trigonal Al4N3P (P3m1), at 9 GPa / DFT (PBEsol) / volume: 11.8 Å³/atom
wurtzite cadmium oxide, -1% uniaxial strain along [1-100] / vdW-DF / volume: 17.7 Å³/atom [measured: unstrained CdO (Fm-3m): volume 12.94 Å³/atom (diffraction)]
trigonal ThMgBr6 (P-31m) / HSE06+D3(BJ) / volume: 32.8 Å³/atom
orthorhombic Ru2CaSrP2 (Imma) / PET-OMat-S (machine-learned potential) / volume: 22.8 Å³/atom
monoclinic GaAlCu2Cl8 (C2) / HSE06 hybrid DFT / volume: 28.1 Å³/atom
monoclinic Zn4Li4AsP3 (Cm) / r2SCAN meta-GGA / volume: 15.4 Å³/atom
tetragonal Ti3Sr4O10 (I4/mmm) / r²SCAN+D3(BJ) / volume: 12.5 Å³/atom
tetragonal SnCu2GeP4 (I-4) / vdW-DF3-opt1 / volume: 19.8 Å³/atom
orthorhombic Pd5Hf (Cmmm) / HSE06 hybrid DFT / volume: 15.6 Å³/atom
monoclinic Ga3BN2As2 (Cm) / PET-MAD-S 1.6 (machine-learned potential) / volume: 14.6 Å³/atom
monoclinic NbBiPb2O6 (C2/m) / r2SCAN meta-GGA / volume: 15.1 Å³/atom
trigonal TiHfSe2Te2 (P-3m1), +1.5% uniaxial strain along [11-20] / BEEF-vdW / volume: 27.5 Å³/atom
rhombohedral hafnium disulfide (HfS2) (R-3m) / r²SCAN+rVV10 / volume: 22.9 Å³/atom
tetragonal MgCu2GeTe4 (I-42m) / HSE06 hybrid DFT / volume: 28.7 Å³/atom
orthorhombic AgNa2RbS2 (Pnnm) / PBE0+SOC / volume: 29.2 Å³/atom
orthorhombic ordered Cs0.5Rb0.5Te (Pmc21) / SCAN+rVV10 / volume: 41.8 Å³/atom
hexagonal CuMgBa (P-6m2) / SG4 / volume: 29.4 Å³/atom
cubic SnNbTi2 (Fm-3m) / DFT (PBEsol) / volume: 17.3 Å³/atom
tetragonal Co2PtSc (P4/mmm), at 10 GPa / PET-OMat-S (machine-learned potential) (remark: doubtful: it relaxed to a cell whose proportions differ from the given one's by over 8%) / volume: 13.1 Å³/atom
Pb4CGe3 (P3m1) / r²SCAN+rVV10 / volume: 27.2 Å³/atom
orthorhombic Bi3Ba2 (Immm) / PET-OMat-S (machine-learned potential) / volume: 39.8 Å³/atom [measured: volume 38.43 Å³/atom (293 K, diffraction)]
cyclohexasulfur (sulfur), at 0.5 GPa / DFT-LDA / volume: 19.8 Å³/atom [measured: S (R-3) at ambient pressure: volume 23.56 Å³/atom (183 K, diffraction)]
tetragonal Sr2GeSiN4 (I-4) / optB88-vdW / volume: 14.1 Å³/atom
tetragonal SnCdNa2Se4 (I-4) / r2SCAN meta-GGA / volume: 30.6 Å³/atom
monoclinic RuRb4O4 (C2/m) / r2SCAN meta-GGA / volume: 21.2 Å³/atom
monoclinic GaYSc2N4 (C2/m) / HSE06 hybrid DFT / volume: 11.7 Å³/atom
tetragonal Zn2MgO3 (P-4m2) / BEEF-vdW / volume: 12.5 Å³/atom
tetragonal InPd7 (I4/mmm), +2% uniaxial strain along [100] / r2SCAN meta-GGA / volume: 15.5 Å³/atom
orthorhombic Zn4S2SeTe (Amm2) / WC / volume: 22.0 Å³/atom
orthorhombic Ga4InAs2Sb3 (Imm2), +2% biaxial strain in the (001) plane / MACE-MPA-0+D3(BJ) (machine-learned potential) / volume: 27.8 Å³/atom
tetragonal AlZn2MgCa (I-4m2), +1.5% biaxial strain in the (001) plane / DFT (PBEsol) / volume: 20.5 Å³/atom
monoclinic Cu4Cr (C2/m) / r2SCAN meta-GGA / volume: 11.4 Å³/atom